Simulation summary

We ran LDA on cubic GaRu3 (space group Pm-3m) and found that its volume per atom is 13 Å^3/atom.
We ran HSE06+D3 on hexagonal copper(I) cyanide (space group P6mm) and found that its reciprocal of the direction-averaged inverse hole effective mass is 2.017 m_0 and its median optical transition energy is 7.713 eV.
We ran r²SCAN+rVV10 on cubic AgCr4S8Zn (space group F-43m) and found that its volume per atom is 18 Å^3/atom.
We ran r²SCAN on TiTa3C2 (space group C2/m) and found that its D(E) averaged from about 0.4 eV below to about 0.4 eV above EF is 0.509 states/eV per atom.
When orthorhombic Al5Cu6Ti (space group Cmmm) is calculated with r²SCAN, the volume per atom is 13 Å^3/atom.
When PtCu3Al6 (space group P3m1) (+2.4% biaxial strain in the (0001) plane, other dimensions held) is calculated with GGA-PBEsol, the D(E) averaged from about 0.2 eV below to about 0.2 eV above EF is 0.288 states/eV per atom, the strain energy is 14.34 meV atom⁻¹ and the mean in-plane stress (negative in compression) is 6.016 GPa.
When orthorhombic HfMo2Si4Zr3 (space group Amm2) is calculated with PBEsol+DMFT, the largest paramagnetic-state d-shell local moment at long times is 0.094 μ_B, the largest equal-time local magnetic moment of any d shell is 1.740 μ_B and the quasiparticle mass renormalization is 1.061.
We ran GGA-PBEsol on tetragonal sodium lanthanum titanate (space group P4/mmm) (2.5 GPa) and found that its volume per atom is 11 Å^3/atom.
When rhombohedral Al2InN7Sc4 (space group R-3m) (4.5 GPa) is calculated with r²SCAN, the relative volume variation is -1.933 %.
We ran r²SCAN on orthorhombic CFeY2 (space group Immm) (antiferromagnetic order between adjacent (001) planes) and found that its volume per atom is 21 Å^3/atom.
When cubic CrMnW2 (space group Fm-3m) is calculated with SOGGA11 (remark: doubtful), the θD from elastic constants is 376.4 K.
We ran GLLB-SC on triclinic tantala (space group P-1) (remark: doubtful) and found that its reciprocal of the direction-averaged inverse hole effective mass is 1.235 m_0.
When orthorhombic Pd3Pt (space group Cmmm) is calculated with RPA@PBEsol (remark: doubtful: it includes the strain energy of another functional's geometry), the formation energy from the elements is 0.0 eV per atom.
We ran HSE06 on tetragonal Ca2IrNi3P4 (space group P-4m2) (4 GPa) (remark: doubtful: the cell isn't fully relaxed) and found that its calculated band-gap energy is 0.0 eV.
When NiAs-type niobium monosulfide (space group P63/mmc) (uniaxially strained by -1.5% along [1-100]) is calculated with HSE06, the volume per atom is 15 Å^3/atom. When unstrained NbS (P63/mmc) is measured, the volume is 15.42 Å³/atom (diffraction).
We ran r²SCAN on baddeleyite-type titanium dioxide (uniaxial [010] strain of +3%, laterally clamped) and found that its strain energy is 9.778 meV atom⁻¹ and its applied uniaxial stress (σ > 0 for tension) is 10.79 GPa.
When orthorhombic lutetium monogermanide (space group Cmcm) is calculated with PET-MAD-S 1.6 (machine-learned potential), the isotropic shear modulus μ (Hill approximation) is 55.08 GPa, the Young's modulus (Voigt–Reuss–Hill average) is 137.2 GPa, the Poisson's ratio (Voigt–Reuss–Hill average) is 0.245, the longitudinal sound velocity vl (polycrystalline) is 4.064 km s⁻¹, the polycrystalline shear wave velocity is 2.361 km s⁻¹ and the θD from elastic constants is 283.6 K.
We ran MS-B86bl on rhombohedral Al5Co2Ni (space group R-3m) and found that its D(E) averaged from about 0.2 eV below to about 0.2 eV above EF is 0.618 states/eV per atom, its spin polarization ratio near the Fermi energy is -46.54 % and its largest local spin magnetic moment μ_spin is 1.590 μ_B.
We ran BEEF-vdW on triclinic Al4As2Bi (space group P1) and found that its D(E) averaged from about 0.4 eV below to about 0.4 eV above EF is 0.237 states/eV per atom.
We ran HSE06 on orthorhombic Ag2SnTe4Ti (space group Fmm2) (remark: doubtful: it includes the strain energy of another functional's geometry) and found that its formation energy from the elements is -0.3 eV per atom.
When rhombohedral GeSSnTe (space group R3m) is calculated with r²SCAN, the average electron effective mass is 0.28 m_0.
We ran GGA-PBEsol on Mg2CdS2Te (space group Cmc21) (+1.5% biaxial strain in the (001) plane) and found that its volume per atom is 27 Å^3/atom.
When AgScSe2 (space group Ama2) is calculated with r²SCAN, the crystallographic density Dx is 4.661 g/cc, the mean distance to the closest neighbouring atom is 2.549 angstrom, the lattice parameter a is 8.685 angstrom, the unit cell dimension b is 8.353 angstrom, the c-axis lattice parameter is 12.21 angstrom and the Sc-site bond length averaged over the 4 nearest neighbours is 2.590 angstrom. Measurements on AgScSe2 (orthorhombic, AgErSe2 type, P212121) find a density of 5.33 g/cm³ (X-ray density).
We ran r²SCAN on tetragonal InN2Ti6Tl (space group P4/mmm) (remark: doubtful: two programs disagree under PBEsol) and found that its extinction coefficient at 589 nm is 2.807.